Simulation summary

Formula, Symmetry, Method, Remark, Result, measured
NaCuHfSe3, Cmcm, HSE06, -, calculated band gap 1.07 eV, "NaCuHfSe3 (P21/m): band gap 1.3 eV (powder, diffuse reflectance)"
tantalum monohydride (TaH), Cccm, r2SCAN, -, density 14.81 g/cm^3; E_compound − E_competing phases -10 meV atom⁻¹; cohesive energy Ec 5.36 eV per atom; density of states at the Fermi level 0.21 per eV per atom, TaH (phase not stated): density 15.1 g/cm³ (298 K)
PbTeS3, P2_12_12_1, r2SCAN, -, calculated band gap 1.84 eV, -
Sc-Pd-Au compound ScPd3Au, Cmmm, PBEsol, -, density 11.92 g/cm^3; density of states at the Fermi level 0.31 per eV per atom, -
potassium sodium barium hydride (KNaBaH4), I4mm, the Bethe-Salpeter equation (on r²SCAN's bands), -, BSE binding energy of the lowest singlet exciton 0.786 eV; ΔEST 393.9 meV, -
calcium beryllium silicide (CaBeSi), P-6m2, r2SCAN, -, electron-phonon resistivity at 300 K 34.3 uOhm cm, -
lanthanum tantalate (LaTaO4), C2/c, "r²SCAN, quasi-harmonic to first order", -, "αV/3 at 300 K (r2SCAN) 9.8 10⁻⁶/K; linear thermal expansivity α averaged from 300 K to 1000 K using the r2SCAN meta-GGA 10.8 10⁻⁶/K; r2SCAN Grüneisen parameter γ at 300 K 1.64; αV BT (300 K, r²SCAN) 3.80 MPa/K", LaTaO4 (layered perovskite): linear thermal expansion coefficient 5.33 10⁻⁶/K (dilatometry)
magnesium cadmium indium telluride (Mg4Cd2In2Te), I4/mmm, PBE, -, magnetic moment per atom 0.00 μB per atom, -
YBr3(ClO2)2, P-1, r²SCAN+rVV10, without LO-TO splitting, highest Γ-point phonon frequency 827 cm^-1, -
LuZrTcBe, P4mm, r2SCAN, -, magnetic moment per atom 0.00 μB per atom, -
Li3Y(BO3)2, P21/c, r2SCAN, -, ε(0) 9.8, -
scandium gold germanide (ScAuGe), P6_3mc, r2SCAN, -, root mean square Fermi velocity 2.57 10⁵ m/s, -